Simulation summary

When tetragonal B₂PSb (I-42d) (on the lattice of B2PAs) is calculated with PET-MAD-S 1.6 (machine-learned potential), the elastic constant C44 is 177.4 GPa, the ν (Hill average) is 0.257, the polycrystalline P-wave velocity is 8.516 km/s, the isotropic aggregate V_S is 4.870 km/s and the elastic Debye temperature θ_D is 692.1 K.
When cubic LiNbRhGa (F-43m) is calculated with PBEsol, the elastic constant C44 is 121.3 GPa, the ν (Hill average) is 0.289, the polycrystalline P-wave velocity is 5.842 km/s, the isotropic aggregate V_S is 3.184 km/s and the elastic Debye temperature θ_D is 439.2 K.
When rhombohedral HgSe (R3m) (on the lattice of CdSe) is calculated with r2SCAN, the elastic constant C44 is 10.39 GPa, the ν (Hill average) is 0.398, the polycrystalline P-wave velocity is 3.023 km/s, the isotropic aggregate V_S is 1.244 km/s and the elastic Debye temperature θ_D is 136.5 K. Experiment gives unstrained HgSe (F-43m) a Poisson's ratio of 0.361 (isotropic average of measured elastic constants) and a Debye temperature of 151 K.
When hexagonal BaAu₂ (P6/mmm) is calculated with MACE-MPA-0 (machine-learned potential), the elastic constant C44 is 18.05 GPa, the ν (Hill average) is 0.335, the polycrystalline P-wave velocity is 2.529 km/s, the isotropic aggregate V_S is 1.259 km/s and the elastic Debye temperature θ_D is 136.1 K.
When tetragonal ZrTiPt₂Pd₄ (P4/mmm) is calculated with SevenNet-0 (machine-learned potential), the elastic constant C44 is 57.80 GPa, the ν (Hill average) is 0.371, the polycrystalline P-wave velocity is 4.621 km/s, the isotropic aggregate V_S is 2.090 km/s and the elastic Debye temperature θ_D is 278.6 K.
We ran PBEsol on cubic BaCaY₄O₈ (F-43m) and found that its elastic constant C44 is 50.57 GPa, its ν (Hill average) is 0.348, its polycrystalline P-wave velocity is 5.932 km/s, its isotropic aggregate V_S is 2.866 km/s and its elastic Debye temperature θ_D is 377.4 K.
When rhombohedral PdNi₂Si₄ (R-3m) is calculated with MACE-MPA-0 (machine-learned potential), the elastic constant C44 is 73.33 GPa, the ν (Hill average) is 0.339, the polycrystalline P-wave velocity is 6.379 km/s, the isotropic aggregate V_S is 3.151 km/s and the elastic Debye temperature θ_D is 438.3 K.
We ran MACE-MPA-0 (machine-learned potential) on rhombohedral Rb₅CuAs₂ (R-3m) and found that its elastic constant C44 is 1.35 GPa and its ν (Hill average) is 0.361.
We ran PET-OMat-S (machine-learned potential) on Rb3Cs3Cd6AsP5 (P31m) and found that its elastic constant C44 is 10.75 GPa, its ν (Hill average) is 0.220, its polycrystalline P-wave velocity is 3.258 km/s, its isotropic aggregate V_S is 1.952 km/s and its elastic Debye temperature θ_D is 200.6 K.
We ran PET-OMat-S (machine-learned potential) on tetragonal FePd₆Cu (P4/mmm) and found that its elastic constant C44 is 84.25 GPa, its ν (Hill average) is 0.336, its polycrystalline P-wave velocity is 4.491 km/s, its isotropic aggregate V_S is 2.233 km/s and its elastic Debye temperature θ_D is 305.4 K.
We ran PET-MAD-S 1.6 (machine-learned potential) on hexagonal CaRh₃Sn₂ (P6/mmm) and found that its elastic constant C44 is 71.03 GPa, its ν (Hill average) is 0.266, its polycrystalline P-wave velocity is 4.917 km/s, its isotropic aggregate V_S is 2.777 km/s and its elastic Debye temperature θ_D is 339.5 K.
We ran SevenNet-l3i5 (machine-learned potential) on tetragonal RuMn₂Al₃ (P4/mmm) and found that its elastic constant C44 is 88.54 GPa, its ν (Hill average) is 0.290, its polycrystalline P-wave velocity is 5.974 km/s, its isotropic aggregate V_S is 3.248 km/s and its elastic Debye temperature θ_D is 457.8 K.
When tetragonal KLiZnS₂ (I-4m2) (on the lattice of RbLiZnS2) is calculated with PET-MAD-S 1.6 (machine-learned potential), the elastic constant C44 is 3.94 GPa and the ν (Hill average) is 0.284.
When tetragonal MgGeS₂ (P4/mmm) is calculated with vdW-DF-cx, the elastic constant C44 is 33.88 GPa, the ν (Hill average) is 0.216, the polycrystalline P-wave velocity is 6.184 km/s, the isotropic aggregate V_S is 3.721 km/s and the elastic Debye temperature θ_D is 458.7 K.
When PbSi5Ge6 (P3m1) is calculated with PET-OMat-S (machine-learned potential), the elastic constant C44 is 31.93 GPa, the ν (Hill average) is 0.254, the polycrystalline P-wave velocity is 4.897 km/s, the isotropic aggregate V_S is 2.812 km/s and the elastic Debye temperature θ_D is 324.7 K.
When tetragonal Na₃CrO₄ (I-42m) is calculated with CHGNet 0.3.0 (machine-learned potential), the elastic constant C44 is 3.46 GPa, the ν (Hill average) is 0.409, the polycrystalline P-wave velocity is 4.126 km/s, the isotropic aggregate V_S is 1.615 km/s and the elastic Debye temperature θ_D is 224.2 K.
We ran SevenNet-0 (machine-learned potential) on rhombohedral ordered Rb₀.₈Na₀.₂H (R-3m) and found that its elastic constant C44 is 8.28 GPa, its ν (Hill average) is 0.390, its polycrystalline P-wave velocity is 2.777 km/s, its isotropic aggregate V_S is 1.179 km/s and its elastic Debye temperature θ_D is 135.6 K.
When tetragonal Sr₂Pt₄Si₃ (I-4m2) is calculated with PET-OMat-S (machine-learned potential), the elastic constant C44 is 46.88 GPa, the ν (Hill average) is 0.360, the polycrystalline P-wave velocity is 3.921 km/s, the isotropic aggregate V_S is 1.836 km/s and the elastic Debye temperature θ_D is 227.2 K.
When MnCo5P (P4/mmm) is calculated with MACE-MPA-0 (machine-learned potential), the elastic constant C44 is 113.3 GPa, the ν (Hill average) is 0.267, the polycrystalline P-wave velocity is 6.102 km/s, the isotropic aggregate V_S is 3.442 km/s and the elastic Debye temperature θ_D is 510.2 K.
When rhombohedral MgCd₅ZnTe₇ (R3m) is calculated with PET-OMAD-S (machine-learned potential), the elastic constant C44 is 11.48 GPa, the ν (Hill average) is 0.348, the polycrystalline P-wave velocity is 3.249 km/s, the isotropic aggregate V_S is 1.569 km/s and the elastic Debye temperature θ_D is 163.3 K.
We ran SevenNet-0 (machine-learned potential) on KTlBr2 (R-3m) and found that its elastic constant C44 is 8.71 GPa, its ν (Hill average) is 0.296, its polycrystalline P-wave velocity is 2.179 km/s, its isotropic aggregate V_S is 1.172 km/s and its elastic Debye temperature θ_D is 115.6 K.
We ran PBEsol on trigonal GaAl₃SbAs₃ (P3m1) and found that its elastic constant C44 is 28.19 GPa, its ν (Hill average) is 0.274, its hardness (Vickers, empirical estimate) is 5.208 GPa, its polycrystalline P-wave velocity is 5.119 km/s, its isotropic aggregate V_S is 2.856 km/s and its elastic Debye temperature θ_D is 326.4 K.
When TiGeO4 (I41/amd) (on the lattice of ZrGeO4) is calculated with rigid-ion Morse (force field), the elastic constant C44 is 61.45 GPa, the ν (Hill average) is 0.288, the polycrystalline P-wave velocity is 7.474 km/s, the isotropic aggregate V_S is 4.078 km/s and the elastic Debye temperature θ_D is 594.6 K.
We ran MACE-MPA-0 (machine-learned potential) on rhombohedral Fe₂Co₂Pd₃ (R3m) and found that its elastic constant C44 is 59.12 GPa, its ν (Hill average) is 0.324, its polycrystalline P-wave velocity is 4.896 km/s, its isotropic aggregate V_S is 2.500 km/s and its elastic Debye temperature θ_D is 350.6 K.
We ran PET-OMat-S (machine-learned potential) on trigonal RbMnBiCl₆ (P312) and found that its elastic constant C44 is 5.45 GPa, its ν (Hill average) is 0.325, its polycrystalline P-wave velocity is 2.598 km/s, its isotropic aggregate V_S is 1.322 km/s and its elastic Debye temperature θ_D is 136.6 K.
We ran EAM (force field) on tetragonal Ag₅Cu₂ (I4/mmm) and found that its elastic constant C44 is 51.74 GPa, its ν (Hill average) is 0.368, its polycrystalline P-wave velocity is 3.925 km/s, its isotropic aggregate V_S is 1.791 km/s and its elastic Debye temperature θ_D is 239.4 K.
We ran SevenNet-0 (machine-learned potential) on B2CSe (I-42d) and found that its elastic constant C44 is 147.8 GPa, its ν (Hill average) is 0.246, its polycrystalline P-wave velocity is 8.132 km/s, its isotropic aggregate V_S is 4.717 km/s and its elastic Debye temperature θ_D is 724.9 K.
When Fe4CoPt3 (P4/mmm) is calculated with EAM (force field), the elastic constant C44 is 95.18 GPa, the ν (Hill average) is 0.389, the polycrystalline P-wave velocity is 3.819 km/s, the isotropic aggregate V_S is 1.629 km/s and the elastic Debye temperature θ_D is 237.0 K.
When tetragonal Al₄NPAs₂ (P-4m2) is calculated with GFN1-xTB (tight binding), the elastic constant C44 is 30.93 GPa, the ν (Hill average) is 0.317, the hardness (Vickers, empirical estimate) is 4.344 GPa, the polycrystalline P-wave velocity is 5.653 km/s, the isotropic aggregate V_S is 2.927 km/s and the elastic Debye temperature θ_D is 367.4 K.
When CaB2O3F2 (P31m) is calculated with PBEsol, the elastic constant C44 is 10.00 GPa.
We ran PET-OMat-S (machine-learned potential) on Cr3Co4Si (I4/mmm) and found that its elastic constant C44 is 148.9 GPa, its ν (Hill average) is 0.270, its polycrystalline P-wave velocity is 6.798 km/s, its isotropic aggregate V_S is 3.817 km/s and its elastic Debye temperature θ_D is 562.3 K.
When rhombohedral RuNi₂Ge₄ (R-3m) is calculated with PET-OMat-S (machine-learned potential), the elastic constant C44 is 79.99 GPa, the ν (Hill average) is 0.337, the polycrystalline P-wave velocity is 5.011 km/s, the isotropic aggregate V_S is 2.484 km/s and the elastic Debye temperature θ_D is 334.3 K.